Simulation summary

Within DFT-PBEsol, LaIrAu (P-6m2, #187) is found to have a min. optical phonon freq. at Γ (imag. as negative) of 68.43 cm^-1.

Within hybrid DFT (HSE06), Fr2LuAgI6 (Fm-3m, #225) is found to have a theoretical energy gap of 3.19 eV.

Gd2La2ON3 (Pm, #6) was studied in DFT (r2SCAN), where its mean atomic volume equals 16.6 A^3/atom.

Within DFT (r2SCAN), PdSe (P42/mmc) (at 6 GPa) is found to have a ρλ figure of merit for basal-plane transport of 96.22 10⁻¹⁶ Ω m² and a (ρλ)_c of 47.89 10⁻¹⁶ Ω m².

W2Ru3Al3 (Amm2, #38) was studied in PET-OMAD-S (machine-learned potential), where its bulk elastic modulus equals 228 GPa.

Al4P2AsSb (R3m, #160) was studied in DFT-PBEsol, where its bulk elastic modulus equals 72 GPa.

Hf2CSb (P63/mmc, #194) was studied in DFT (r2SCAN), where its mean atomic volume equals 17.3 A^3/atom.

Sc3Zr (P4/mmm) was studied in DFT (r2SCAN), where its ρλ figure of merit for basal-plane transport equals 11.30 10⁻¹⁶ Ω m².

Within Stillinger-Weber (force field), Hg5S3Se2 (R3m, #160) is found to have a min. optical phonon freq. at Γ (imag. as negative) of 28.76 cm^-1.

Within DFT-PBEsol, BaMgSF2 (P4mm, #99) is found to have a n∞ (orientational average) of 1.879 and a linear birefringence (e-ray index minus o-ray index) of -0.185.

TiTaGaC (P-3m1, #164) was studied in PBEsol+SOC, where its DOS near EF (about ±0.2 eV) equals 0.307 states/eV per atom.

Measurements on Mn2CoIn (F-43m) find a saturation moment per atom of 0.475 μB (polycrystal, 5 K, SQUID). Mn2CoIn (F-43m, #216) was studied in PBEsol+SOC (remark: not the ground state), where its magnetic moment equals 1.98 Bohr magnetons per atom.

barium digermanide (R-3m, #166) was studied in SCAN, where its formation enthalpy equals -0.48 eV per atom.

Zr4V3CrGe4 (C2/m, #12) was studied in r²SCAN+rVV10, where its formation enthalpy equals -0.70 eV per atom.

Within hybrid DFT (HSE06), AgCuAl2S4 (I-42m) is found to have a mean atomic volume of 19.9 A^3/atom.

Ru3Al2Sn (P-3m1, #164) was studied in hybrid DFT (HSE06) (remark: without LO-TO splitting), where its highest Γ-point phonon frequency equals 304 cm^-1.

Within r²SCAN+D3(BJ)+SOC, Y4Zr (I4/m, #87) is found to have a mean atomic volume of 29.9 A^3/atom.

In the lab, Sb2S2Se (alloy, Pnma) shows a band gap of 1.42 eV (film, optical transmission). Within HSE06+D3, Sb2S2Se (R-3m, #166) is found to have a theoretical direct band gap of 1.022 eV.

YNiInSi2 (I-4m2) was studied in mBEEF, where its DOS near EF (about ±0.2 eV) equals 0.387 states/eV per atom.

Within MACE-MPA-0 (machine-learned potential), InBiS4 (P2/c) (remark: without LO-TO splitting) is found to have a highest Γ-point phonon frequency of 453 cm^-1.

Within DFT-PBEsol, magnesium cyanamide (I-42d, #122) is found to have a min. optical phonon freq. at Γ (imag. as negative) of 78.31 cm^-1.

La4Pd2Zn2BC (I4/mmm, #139) (-2.4% strain applied along the [100] axis) was studied in DFT-PBEsol (remark: without LO-TO splitting), where its highest Γ-point phonon frequency equals 800 cm^-1.

Measurements on Pd3Sn (Pm-3m) find a volume of 15.61 Å³/atom (diffraction). Cu3Au-type Pd3Sn was studied in DFT-PBEsol, where its mean atomic volume equals 15.7 A^3/atom.

Within EAM (force field), Al3Co2 (P-3m1, #164) is found to have a min. optical phonon freq. at Γ (imag. as negative) of 168.8 cm^-1.